DFT results

[r2SCAN] ordered Ba0.5Sr0.5O(10-14) surface in R-3m: surface energy = 0.48 J/m2
[PBEsol] ordered V3W1.5Mo0.5 in P2_1/m: net magnetic moment = 0.00 μB/atom
[r2SCAN] Ca2ZnSi(100) surface in P2_1/m: ionization energy = 2.77 eV
[r2SCAN] Sr2Cu4Zn5 in Fmmm: formation energy = -0.15 eV/atom
[AMSET (on r2SCAN's bands)] BaMg2P2 in P-3m1: mobility of electrons in the cell = 54.5 cm²/(V s), mobility of holes in the cell = 23.7 cm²/(V s)
[r2SCAN] CaAl2Ge2O8 in P-3: shear modulus = 42 GPa, Young's modulus = 111 GPa
[r2SCAN] FeSi in Pm-3m: bulk modulus = 273 GPa; vs observed: bulk modulus 225 GPa (powder, experimental equation of state to 67 GPa)
[r2SCAN+rVV10] Ag2HgSnSe2S2 in C2: bulk modulus = 42 GPa